DFT results

| formula | space group | case | method | remark | result | experiment |
|---|---|---|---|---|---|---|
| Pd6Si | P4/mmm | external pressure of 2 GPa | HSE06 hybrid DFT | - | atomic volume 15 Å³/atom | - |
| VWS3Se | P3m1 | - | r2SCAN+D3(BJ)+SOC | - | magnetization M 0.2 μ_B/atom | - |
| Rb2LiNF6 | Fm-3m | - | DD-r2SCANH | - | calculated direct band gap 6.248 eV | - |
| CaAuAl4Ge2 | R-3m | - | PET-OMat-S (machine-learned potential) | - | atomic volume 21 Å³/atom | - |
| Zn2AgS4 | Fd-3m | - | SevenNet-0 (machine-learned potential) | - | lowest zone-center optical phonon frequency (negative if imaginary) 30.91 cm-1 | - |
| Cs3SF | Pm-3m | - | SevenNet-l3i5 (machine-learned potential) | - | enthalpy of formation -1.6 eV per atom | - |
| Ba3ZrTi2O9 | Amm2 | - | DD-RSH-CAM | - | calculated direct band gap 4.621 eV | - |
| Nb2Rh2TlSb | I-42d | - | HSE06 hybrid DFT | - | calculated band gap 1.0 eV | - |
| PdSe2 | Pa-3 | - | MACE-MPA-0 (machine-learned potential) | - | atomic volume 20 Å³/atom | PdSe2 (Pbca): volume 21.20 Å³/atom (diffraction) |
| PbO2 | Fm-3m | - | TM | - | atomic volume 13 Å³/atom | PbO2 (P42/mnm): volume 13.88 Å³/atom (diffraction) |
| Y4SnBiS2 | P2/m | - | PET-OMAD-S (machine-learned potential) | without LO-TO splitting | highest phonon wavenumber at q = 0 (without LO–TO splitting) 264 cm-1 | - |
| Ba3GeAlSn2 | Imm2 | - | r2SCAN meta-GGA | - | Debye characteristic temperature from elastic data 209.0 K | - |
| Pb2SSe | R3m | - | rVV10 | - | calculated band gap 1.0 eV | PbS0.5Se0.5 (alloy, Fm-3m): band gap 0.33 eV (300 K) |
| face-centered cubic Au | - | uniaxially strained by -1.2% along [110] | r2SCAN+D3(BJ) | - | atomic volume 17 Å³/atom | unstrained Au (Fm-3m): volume 16.96 Å³/atom (diffraction) |
| HfSe3 | P21/m | +2% uniaxial strain along [100] | rev-vdW-DF2 | - | atomic volume 24 Å³/atom | - |
| BiSbS4 | P1 | P1 ordering, 60% unlike pairs | r2SCAN+D3(BJ) | - | energy relative to the ordered Cm structure 0.241 meV per atom | - |
| NbOBrI2 | C2/m | - | vdW-DF-cx | - | calculated band gap 0.7 eV | - |
| Au5Zn3 | P4/mmm | at 10 GPa | r2SCAN meta-GGA | - | relative volume variation -6.001 % | - |
| Ag2CrS2F | P-3m1 | noncoplanar tetrahedral spin state | HSE06 hybrid DFT | - | largest local spin magnetic moment μ_spin 2.976 Bohr magnetons; E − E(FM start) 35.35 meV per Cr atom | - |
| SrPbSn2O6 | I-42m | (100) in-plane biaxial strain of -1.5% | r2SCAN meta-GGA | - | hole effective mass (harmonic mean over directions) 1.522 m_0; median energy of optical excitations 7.970 eV; E_strain 6.390 meV per atom; mean in-plane stress (negative in compression) -4.908 GPa | - |
| TaNb3N4 | Pmm2 | - | r2SCAN meta-GGA | - | atomic volume 11 Å³/atom | - |
| MnCoPtAl | F-43m | (110) in-plane biaxial strain of -1% | DFT (PBEsol) | - | density of states within about 0.2 eV of the Fermi energy 0.242 states/eV per atom; average Fermi velocity 6.739 10⁵ m/s; spin polarisation in the vicinity of the Fermi level 76.56 %; largest local spin magnetic moment μ_spin 3.347 Bohr magnetons; magnetocrystalline anisotropy energy (MAE, easy axis positive) 0.056 meV per atom; K_u 0.704 MJ/m³ | - |
| C16H4Br4N4 | P-1 | (100) in-plane biaxial strain of +2.4% | HSE06+D3 | - | calculated band gap 2.4 eV | - |
| LaSb2 | P4/nmm | - | HSEsol | - | density of states within about 0.4 eV of the Fermi energy 0.553 states/eV per atom | - |